First-principles data

Calculations on AgSb2 in No. 164 with DFT-PBEsol yield a resistivity times mean free path, ρλ (along c) of 11.35 10⁻¹⁶ Ω m².
With hybrid DFT (HSE06), we obtain for CuPbBi in No. 216 a lowest optical phonon at the zone centre (negative if imaginary) of 46.56 cm⁻¹.
With hybrid DFT (HSE06), we obtain for ordered TlAuSe1.5S0.5 in No. 38 (+2.4% [010] uniaxial strain, lateral dimensions fixed) (remark: doubtful) a theoretical band gap of 0.50 eV.
Calculations on BeHgZnTe3 in No. 44 with DSH yield a theoretical smallest direct gap of 1.894 eV.
With DFT (r2SCAN), we obtain for NaSrSb in No. 216 a mean lattice thermal conductivity at 300 K of 2.758 W/(m K) and a mean lattice thermal conductivity at 300 K with a single isotope of each element of 2.766 W/(m K).
Calculations on TiNi5Sb in No. 123 (in the unit cell of TiPd5Sb) with hybrid DFT (HSE06) yield a density of states within about 0.2 eV of the Fermi level of 0.357 states/eV per atom.
Calculations on Rb2CdCl4 in I4/mmm with LDA+U yield a mean electronic relative permittivity of 2.897, a long-wavelength refractive index (mean over directions) of 1.702 and a birefringence (extraordinary less ordinary index) of -0.035.
With hybrid DFT (HSE06), we obtain for ReFeCo in No. 156 (remark: doubtful) a lowest optical phonon at the zone centre (negative if imaginary) of -67.98 cm⁻¹.
With HISS+SOC, we obtain for lithium thiogallate in No. 122 a volume of 19.7 Å³ per atom. In experiments on LiGaS2 (Pna21), the volume is 19.90 Å³/atom (diffraction).
Calculations on ScNbW4 in F-43m (on the lattice of ScZrW4) with PBEsol+DMFT yield a largest lasting moment of a d shell in the paramagnet of 0.044 μB, a largest instantaneous moment of a d shell of 1.753 μB and a mass enhancement of the quasiparticles of 1.014.
With DFT (LDA), we obtain for MoSiGe in No. 153 a formation energy of -0.28 eV per atom.
Calculations on Zr2S2SeTe in P3m1 (+0.5% biaxial strain in the (0001) plane) with DFT (r2SCAN) yield a density of states within about 0.2 eV of the Fermi level of 0.227 states/eV per atom.
With hybrid DFT (HSE06), we obtain for Sc3Cu3SiGe2 in No. 189 a volume of 16.1 Å³ per atom.
Calculations on RuPdSi in P4/nmm with hybrid DFT (HSE06) (remark: doubtful: it relaxed to a cell whose proportions differ from the given one's by over 8%) yield a density of states within about 0.4 eV of the Fermi level of 0.466 states/eV per atom.
With hybrid DFT (HSE06), we obtain for BeHgZn2S4 in R3m (-1.5% uniaxial strain along [1-100]) a theoretical smallest direct gap of 1.979 eV.
Calculations on FePt4 in I4/m with MACE-MPA-0 (machine-learned potential) yield a volume of 15.1 Å³ per atom.